First-principles data

* Ga3BP4 [P-4m2], +0.75% biaxial strain in the (001) plane: DFT-PBEsol calculated direct band gap 0.554 eV
* yttrium pyrogermanate (Y2Ge2O7) [C2/m, no. 12]: B3LYP+SOC calculated direct band gap 6.207 eV
* zinc orthotitanate (Zn2TiO4) [Imma, no. 74], on the lattice of Zn2HfO4: HSE12s+SOC calculated direct band gap 3.988 eV; vs lab value: unstrained Zn2TiO4 (cubic inverse spinel, Fd-3m): optical gap 3.44 eV (direct Tauc plot, phase assigned within multiphase powder, diffuse reflectance Tauc plot)
* ZnAgCuGeS4 [I-4, no. 82], +2.25% shear strain between [110] and [001]: DFT-HSE06 calculated direct band gap 1.605 eV, strain energy Es 1.175 meV atom⁻¹, shear stress 0.823 GPa
* SrAs [Immm, no. 71]: DFT-r2SCAN (remark: doubtful: the gap is so narrow that the bands may be crossed or inverted) calculated direct band gap 0.832 eV
* InGaB3N5 [Cm]: DFT-HSE06 calculated direct band gap 3.575 eV, harmonic mean of the directional hole effective masses 0.840 m_e
* rubidium iodate (RbIO3) [R3m, no. 160]: DFT (LDA) calculated direct band gap 1.653 eV; vs lab value: band gap 4.0 eV (powder)
* carbon ditelluride (CTe2) [Pa-3, no. 205], at 6 GPa: B3LYP calculated direct band gap 1.386 eV
* hafnium tungstate (HfW2O8) [P-3m1, no. 164], +1.6% biaxial strain in the (0001) plane, other dimensions held: r2SCAN+D3(BJ) calculated direct band gap 4.308 eV
* CoAg3C6N6 [P-31m]: DFT (LDA) (remark: doubtful: it relaxed to a cell whose proportions differ from the given one's by over 8%) calculated direct band gap 2.985 eV
* ordered Al0.8Ga0.2N [Immm, no. 71], -2.4% biaxial strain in the (001) plane: DFT-HSE06 calculated direct band gap 4.666 eV
* AuRb3I2 [Immm, no. 71]: DFT-PBEsol calculated direct band gap 3.469 eV
* magnesium scandium selenide (MgSc2Se4) [I-42m, no. 121], on the lattice of MgAl2Se4: DFT-HSE06 calculated direct band gap 2.846 eV; vs lab value: MgSc2Se4 (Fd-3m): optical gap 2.3 eV (a weak edge, below a stronger one near 2.8 eV, at 295 K, from a Tauc plot of absorption, on a powder)
* Hf2ZrS3Se3 [P3m1, no. 156]: rVV10 calculated direct band gap 1.210 eV
* Zn2MgO3 [Imm2, no. 44]: HISS calculated direct band gap 4.136 eV; vs lab value: Zn2MgO3 (alloy, P63mc): band gap 3.99 eV (film, optical transmission)
* BeZnSeTe [Pmm2], +1.5% uniaxial strain along [001]: DD-r2SCANH calculated direct band gap 2.603 eV
* ordered CdSn0.5Si0.5P2 [I-4, no. 82], +2.4% biaxial strain in the (110) plane, other dimensions held: HISS+SOC calculated direct band gap 2.018 eV
* Al5Sb3Se3 [Pmm2], on the lattice of Al5As3Se3: DFT-HSE06 calculated direct band gap 0.878 eV
* ordered Mg0.2Hg0.4Cd0.4S [Imm2, no. 44]: DFT-PBEsol calculated direct band gap 0.562 eV
* BaSrCa2Si2 [Pmn21]: DFT-PBEsol calculated direct band gap 0.193 eV
* HfRb2Cl2I4 [C2/m, no. 12], -1% uniaxial strain along [100]: DFT-HSE06 calculated direct band gap 3.436 eV
* wurtzite beryllium telluride, +0.75% biaxial strain in the (11-20) plane: evGW0@r2SCAN calculated direct band gap 4.029 eV; vs lab value: unstrained BeTe (zinc blende, F-43m): smallest direct gap 4.1 eV (300 K, optical reflection)
* ordered Sc0.25Ga0.25Al0.5N [P3m1, no. 156], -1.5% uniaxial strain along [0001]: DFT-HSE06 calculated direct band gap 4.384 eV
* Rb2KTlI4 [P2/m]: HLE16 calculated direct band gap 4.974 eV